{"compound": "orthorhombic KSrBr3(110) surface", "space_group": "Cmcm", "system": "12.6 Å slab", "method": "MS-B86bl", "VBM depth below vacuum [eV]": 6.4}
{"compound": "HfZr3W4Ag4", "space_group": "I4mm", "method": "HSE06", "theoretical Eg [eV]": 0.0}
{"compound": "tetragonal Y2Pt4Ga3Si", "space_group": "P-4m2", "system": "point defect Pb_Si, site fraction 1/4", "method": "rMS-RPBEl", "remark": "doubtful: it includes the strain energy of another functional's geometry", "substitution energy [eV]": 1.8}
{"compound": "tetragonal TaMnPt2(100) surface", "space_group": "I4/mmm", "system": "3.9 Å slab", "method": "BEEF-vdW", "remark": "doubtful: it includes the strain energy of another functional's geometry", "surface energy σ [J/m2]": 2.1}
{"compound": "CuB2SnO6", "space_group": "P-1, no. 2", "system": "neutral Cu-on-B antisite defect, 30-atom simulation cell", "method": "PBEsol", "net magnetic moment of the simulation cell (spin only) [Bohr magnetons]": 3, "maximum site-projected spin moment [Bohr magnetons]": 0.659}
{"compound": "tetragonal NbSiSe", "space_group": "P4/nmm", "system": "two-dimensional crystal, 2-layer stack", "method": "LDA", "electron work function [eV]": 4.8}
{"compound": "Sc4NbCo5", "space_group": "P4/mmm", "system": "(110) surface, 8.7 Å film", "method": "r2SCAN+rVV10", "electron work function [eV]": 4.1}
{"compound": "monoclinic BaSr3N2FBr", "space_group": "P2/m", "method": "PBEsol", "remark": "doubtful", "mh* (harmonic average over directions) [mₑ]": 3.860}
{"compound": "tetragonal Ti3CoZn2(101) surface", "space_group": "P4/mmm", "system": "11.5 Å slab", "method": "PBEsol", "electron work function [eV]": 3.8}
{"compound": "hexagonal MoTe2", "space_group": "P-6m2", "system": "two-dimensional crystal, 4-layer stack", "method": "LDA", "me* [mₑ]": 0.56}
{"compound": "monoclinic GeCu2O4", "space_group": "C2/c", "system": "point defect Pb_Ge, site fraction 1/4", "method": "BLYP", "net magnetic moment of the simulation cell (spin only) [Bohr magnetons]": 0.001, "maximum site-projected spin moment [Bohr magnetons]": 0.547}
{"compound": "trigonal Sn4S3SeTe4", "space_group": "P3m1", "system": "point defect Vac_Sn^{0} (site 1 of 4), 36-atom supercell, elemental reference states", "method": "LDA", "remark": "doubtful: it includes the strain energy of another functional's geometry", "defect formation enthalpy ΔHf [eV]": 1.3}
{"compound": "tetragonal IrAl2O6", "space_group": "P4_2/mnm", "system": "point defect Al_Ir^{0}, 36-atom supercell, elemental reference states", "method": "r2SCAN", "remark": "doubtful", "defect formation enthalpy ΔHf [eV]": -3.1}
{"compound": "orthorhombic Ca2IrO4", "space_group": "Cmmm", "system": "point defect Vac_O^{0} (4-fold site), supercell size: 28 atoms", "method": "PBEsol", "density of electronic states g(E) within roughly 0.4 eV on either side of the Fermi level [states/eV per atom]": 0.450}
{"compound": "orthorhombic Zr3ZnO(110) surface", "space_group": "Cmcm", "system": "9.7 Å slab", "method": "r2SCAN", "nearest-neighbor distance averaged over all atoms [angstrom]": 2.332, "distance between the top and bottom atomic planes of the slab [angstrom]": 8.392, "closest atom–atom distance [angstrom]": 2.131}
{"compound": "hexagonal Ti3AuN2", "space_group": "P6_3/mmc", "system": "point defect Ti_Au^{0}, 48-atom supercell, elemental reference states", "method": "BEEF-vdW", "remark": "doubtful: it includes the strain energy of another functional's geometry", "defect formation enthalpy ΔHf [eV]": 0.2}
{"compound": "tetragonal ordered Ga0.5Al0.5Sb", "space_group": "I-42d", "system": "point defect Ti_Al, site fraction 1/10", "method": "r2SCAN", "substitution energy [eV]": 0.9}
{"compound": "monoclinic TaSn3S4Se4", "space_group": "Pm", "system": "two-dimensional crystal, 2-layer stack", "method": "HSE06+D3(BJ)", "remark": "doubtful", "density of electronic states g(E) within roughly 0.2 eV on either side of the Fermi level [states/eV per atom]": 0.183}
{"compound": "NaBaScSi2O7", "space_group": "P21/m", "system": "H substituting for O (site 1 of 5), 1 in 14", "method": "r2SCAN", "substitution energy [eV]": 7.0}
{"compound": "tetragonal Sr4ZnIn(110) surface", "space_group": "P4/mmm", "system": "8.4 Å slab", "method": "HSE06", "theoretical Eg [eV]": 0.0}
{"compound": "orthorhombic Cd3ZnS2Se2", "space_group": "Cmm2", "system": "point defect Sb_Se, site fraction 1/8", "method": "optPBE-vdW", "net magnetic moment of the simulation cell (spin only) [Bohr magnetons]": 0.986, "maximum site-projected spin moment [Bohr magnetons]": 0.216}
{"compound": "trigonal Rb2NaMnH6(11-20) surface", "space_group": "P-3m1", "system": "11.9 Å slab", "method": "HSE06", "net spin moment [μ_B/atom]": 0.2}
{"compound": "perovskite NaOsO3(100) surface", "system": "5.4 Å slab", "method": "HSEsol+SOC", "remark": "doubtful", "theoretical Eg [eV]": 0.2, "expt.": "bulk NaOsO3 (Pnma): band gap 0.1 eV (extrapolated to 0 K, by optical conductivity)"}
{"compound": "TiNbAu", "space_group": "P4/nmm", "method": "PET-MAD-S 1.6 (machine-learned potential)", "remark": "without LO-TO splitting", "ω_max(Γ) [cm^-1]": 229}
{"compound": "monoclinic MnCl4", "space_group": "P2/c", "system": "point defect Cl_i^{0}, supercell size: 30 atoms", "method": "r2SCAN+rVV10", "maximum change in position of a host atom [angstrom]": 0.595}
{"compound": "cubic MnCo2Ge", "space_group": "Fm-3m", "system": "point defect Au_Ge, site fraction 1/8", "method": "r2SCAN", "lattice parameter along the a axis [angstrom]": 5.725, "average distance from the dopant site to its 8 nearest neighbors [angstrom]": 2.529, "lattice volume change on a per-atom basis [%]": 2.087}
{"compound": "orthorhombic Ti2Ru", "space_group": "Cmcm", "system": "point defect Ti_Ru^{0}, supercell size: 36 atoms", "method": "r2SCAN+D3(BJ)-ATM", "density of electronic states g(E) within roughly 0.4 eV on either side of the Fermi level [states/eV per atom]": 0.790}
{"compound": "WO2Cl2", "system": "point defect S_Cl in a sheet, doped with 12.5% sulfur", "method": "HSE06", "remark": "doubtful", "electron affinity χ [eV]": 6.5}
{"compound": "monoclinic Al2BP3", "space_group": "Cm", "system": "point defect Al_P^{0} (site 2 of 6), supercell size: 72 atoms", "method": "HSE06", "theoretical widest gap in the density of states around EF [eV]": 0.901, "theoretical E_gap (HOMO-LUMO) [eV]": 0.901}
{"compound": "tetragonal Ag8Ge(100) surface", "space_group": "I4/mmm", "system": "4.3 Å slab", "method": "r2SCAN+SOC", "remark": "doubtful", "density of electronic states g(E) within roughly 0.2 eV on either side of the Fermi level [states/eV per atom]": 0.373}
{"compound": "tetragonal ordered Ta0.5Nb0.5W3", "space_group": "P4/mmm", "method": "r2SCAN+SOC", "density of electronic states g(E) within roughly 0.4 eV on either side of the Fermi level [states/eV per atom]": 0.376}
{"compound": "tetragonal Fe4Rh5Zn(101) surface", "space_group": "P4/mmm", "system": "11.6 Å slab", "method": "HSE06", "remark": "doubtful: it includes the strain energy of another functional's geometry", "surface energy σ [J/m2]": 2.3}